{"compound": "LiSr2NSe", "space_group": "P4/mmm, No. 123", "method": "DFT-LDA", "remark": "doubtful: the gap is so narrow that the bands may be crossed or inverted", "computed direct band gap [eV]": 0.241}
{"compound": "CuAu-ordered CuAlSe2", "system": "uniaxial [110] strain of +0.8%", "experimental value": "unstrained CuAlSe2 (I-42d): band gap = 2.67 eV (295 K)", "method": "rVV10", "computed direct band gap [eV]": 0.743}
{"compound": "RbH", "space_group": "Pm-3m, No. 221", "experimental value": "RbH (Fm-3m): band gap = 4.91 eV (powder, optical transmission)", "method": "r2SCAN meta-GGA", "computed direct band gap [eV]": 3.812}
{"compound": "In3GaAlN5", "space_group": "R3m, No. 160", "system": "under biaxial strain of -1.5% in the (10-10) plane", "method": "HSE06 hybrid DFT", "computed direct band gap [eV]": 1.338, "E_strained − E_unstrained [meV per atom]": 5.909, "mean in-plane stress σ∥ (positive = tensile) [GPa]": -4.680}
{"compound": "ZnPbF6", "space_group": "R-3, No. 148", "system": "uniaxial [1-100] strain of +3%", "method": "GW (G0W0 from r2SCAN)", "computed direct band gap [eV]": 5.076}
{"compound": "La4S2TeSeH4", "space_group": "C2/m", "system": "+2.4% biaxial strain in the (001) plane", "method": "r2SCAN meta-GGA", "computed direct band gap [eV]": 2.442}
{"compound": "In3GaSe2S2", "space_group": "Cm, No. 8", "system": "at 6 GPa", "method": "HSE06+D3(BJ)", "computed direct band gap [eV]": 1.543}
{"compound": "Rb2SF4Br2", "space_group": "I4/mmm, No. 139", "system": "in the Rb2SeF4Br2 lattice", "method": "r2SCAN meta-GGA", "computed direct band gap [eV]": 1.636}
{"compound": "KInCl3", "space_group": "R3, No. 146", "system": "+1% equibiaxial strain in (0001), other strain components zero", "method": "HSE06 hybrid DFT", "computed direct band gap [eV]": 3.472}
{"compound": "MgZn3Se4", "space_group": "P3m1, No. 156", "method": "revM11", "computed direct band gap [eV]": 7.095}
{"compound": "BaBr3", "space_group": "P-1, No. 2", "method": "TASK", "computed direct band gap [eV]": 2.632}
{"compound": "BaCu2TiS3Se", "space_group": "P1, No. 1", "method": "M08-HX", "computed direct band gap [eV]": 4.685}